{"formula": "CaMg28Cr2VO32", "sg": "Fmm2, #42", "xc": "DFT-HSE06", "average volume per atom [Å^3/atom]": 9.6}
{"formula": "Ti2WPd intermetallic", "sg": "Fm-3m, #225", "xc": "DFT-PBEsol", "average volume per atom [Å^3/atom]": 15.1}
{"formula": "silver vanadium sulfide Ag3VS4", "sg": "P-43m, #215", "xc": "r²SCAN+rVV10", "average volume per atom [Å^3/atom]": 26.0}
{"formula": "Ti24Ge8C17", "sg": "P-6m2, #187", "case": "no spin", "xc": "DFT-r2SCAN", "average volume per atom [Å^3/atom]": 12.2}
{"formula": "Y11FeAl20O48", "sg": "F222", "xc": "DFT-r2SCAN", "average volume per atom [Å^3/atom]": 10.7}
{"formula": "BaSr2(AsO4)2", "sg": "R-3m, #166", "xc": "DFT-r2SCAN", "average volume per atom [Å^3/atom]": 14.4}
{"formula": "Ba9Sn3O2", "sg": "P-3m1", "xc": "DFT-r2SCAN", "average volume per atom [Å^3/atom]": 35.9}
{"formula": "lanthanum yttrium copper oxide La15YCu16O48", "sg": "Cm, #8", "xc": "r²SCAN+U", "average volume per atom [Å^3/atom]": 11.5}
{"formula": "CdAlSbS", "sg": "R3m", "xc": "DFT-HSE06", "average volume per atom [Å^3/atom]": 27.4}
{"formula": "half-Heusler MgAuSn", "experimental value": "volume 21.95 Å³/atom (diffraction)", "xc": "DFT-r2SCAN", "average volume per atom [Å^3/atom]": 22.2}
{"formula": "potassium barium niobium oxide K2BaNb2O7", "sg": "I4/mmm, #139", "xc": "r²SCAN+rVV10", "average volume per atom [Å^3/atom]": 14.6}
{"formula": "CaPt3Ga2 intermetallic", "sg": "P6/mmm, #191", "xc": "DFT-r2SCAN", "average volume per atom [Å^3/atom]": 17.8}